DFT results

Task: estimate the HSE06 result for SrTiSi2O7 (space group Cmcm).
Answer: calculated direct band gap 5.89 eV, calculated band gap with SOC 5.81 eV, density 3.65 g/cm3 and formation energy with respect to competing phases 15 meV atom⁻¹

Q: What does HSE06 give for Cu2SiSe2S (space group Cmc21)?
A: The calculated direct band gap is 2.14 eV.

Q: What does HSE06 give for wurtzite BeO (space group P63mc)?
A: The calculated direct band gap is 9.64 eV, the density is 3.05 g/cm3 and the formation energy with respect to competing phases is -2862 meV atom⁻¹.
In the lab, it shows a band gap of 10.4 eV and a density of 3000 kg/m³ (300 K).

Q: What does HSE06 give for SrZn2O3 (space group Immm)?
A: The calculated direct band gap is 3.63 eV.

Q: What does HSE06 give for PbC2O4 (space group C2/c)?
A: The calculated direct band gap is 4.32 eV.

Q: What does HSE06 give for AgPtSbS2 (space group Cmc21)?
A: The calculated direct band gap is 1.17 eV and the calculated band gap with SOC is 0.70 eV.

Q: What does HSE06 give for La2Hf3O9 (space group C2/m)?
A: The calculated direct band gap is 5.21 eV and the calculated band gap with SOC is 5.16 eV.

Q: What does HSE06 give for PbHg2I6 (space group C2/c)?
A: The calculated direct band gap is 2.76 eV.

Q: What does HSE06 give for CaVSiO5 (space group P21/c)?
A: The calculated direct band gap is 2.89 eV, the density is 3.65 g/cm3 and the formation energy with respect to competing phases is 5 meV atom⁻¹.

Q: What does HSE06 give for mullite-type Al5O6(BO3)?
A: The calculated direct band gap is 6.82 eV.

Task: estimate the HSE06 result for Y2Ge2O7 (space group C2/m).
Answer: calculated direct band gap 5.86 eV

Task: estimate the HSE06 result for Ba2CaO3 (space group P-3m1).
Answer: calculated direct band gap 3.79 eV

Task: estimate the HSE06 result for SrAl2O4 (space group C2).
Answer: calculated direct band gap 6.05 eV
In experiments on SrAl2O4 (P21), the optical gap is 6.5 eV (onset of fundamental absorption in VUV spectra).

Task: estimate the HSE06 result for La2ZnO4 (space group P42/ncm).
Answer: calculated direct band gap 3.14 eV and calculated band gap with SOC 3.14 eV

Task: estimate the HSE06 result for BiGa2S4 (space group P4/nnc).
Answer: calculated direct band gap 3.44 eV and calculated band gap with SOC 2.39 eV

Task: estimate the HSE06 result for In2Cr3O8 (space group C2/m).
Answer: calculated direct band gap 0.86 eV

Task: estimate the HSE06 result for Cs2Zn3S4 (space group Ibam).
Answer: calculated direct band gap 3.99 eV and calculated band gap with SOC 3.95 eV

Q: What does HSE06 give for Mg3BiSb (space group P3m1)?
A: The calculated direct band gap is 0.97 eV, the calculated band gap with SOC is 0.00 eV, the density is 4.98 g/cm3 and the formation energy with respect to competing phases is 8 meV atom⁻¹.

Task: estimate the HSE06 result for BaLa3MgAlO8 (space group Amm2).
Answer: calculated direct band gap 4.13 eV and calculated band gap with SOC 3.99 eV

Q: What does HSE06 give for ScInTe3 (space group P3m1)?
A: The calculated direct band gap is 1.35 eV and the calculated band gap with SOC is 0.87 eV.

Q: What does r2SCANh give for Sm3Au3Sb4 (space group I-43d) (remark: 4f levels left out)?
A: The calculated direct band gap is 1.20 eV and the calculated band gap with SOC is 0.96 eV.

Task: estimate the HSE06 result for Sr2Mn2O5 (space group Pbam).
Answer: calculated direct band gap 3.15 eV

Task: estimate the HSE06 result for Ba7TiN6 (space group Pbcn).
Answer: calculated direct band gap 2.14 eV

Task: estimate the HSE06 result for Ca4Nb2O9 (space group P21/c).
Answer: calculated direct band gap 4.99 eV

Q: What does HSE06 give for MgCd2S3 (space group Cmc21)?
A: The calculated direct band gap is 2.93 eV, the density is 3.90 g/cm3 and the formation energy with respect to competing phases is 5 meV atom⁻¹.

Q: What does HSE06 give for PbTm2S4 (space group Pnma) (remark: 4f levels left out)?
A: The calculated direct band gap is 3.17 eV and the calculated band gap with SOC is 2.69 eV.

Q: What does HSE06 give for Sr3SiO5 (space group I4/mcm)?
A: The calculated direct band gap is 5.59 eV.

Q: What does HSE06 give for tetragonal spinel Cu2GeO4?
A: The calculated direct band gap is 4.00 eV, the density is 5.73 g/cm3 and the formation energy with respect to competing phases is 15 meV atom⁻¹.

Q: What does HSE06 give for AgCuZrTe3 (space group C2/m)?
A: The calculated direct band gap is 0.83 eV and the calculated band gap with SOC is 0.46 eV.

Task: estimate the HSE06 result for Na4MgGe2Se6 (space group C2).
Answer: calculated direct band gap 2.86 eV and calculated band gap with SOC 2.78 eV
Experiment gives it a band gap of 2.53 eV (UV-vis-NIR diffuse reflectance) and a band gap of 2.53 eV.

Task: estimate the HSE06 result for NaInS2 (space group Pna21).
Answer: calculated direct band gap 3.17 eV

Q: What does HSE06 give for CsDyCdSe3 (space group Cmcm) (remark: 4f levels left out)?
A: The calculated direct band gap is 3.07 eV and the calculated band gap with SOC is 2.95 eV.
Experimentally, it has a band gap of 2.51 eV (single crystal, (001) face).